Calculations on Ru3AlSi2 [P-3m1] with PET-OMAD-S (machine-learned potential) yield a mean atomic volume of 12 Å3/atom.
With r²SCAN, we obtain for cubic PdSe2 [Pa-3, No. 205] a mean atomic volume of 20 Å3/atom. As measured, PdSe2 (Pbca) has a volume of 21.20 Å³/atom (diffraction).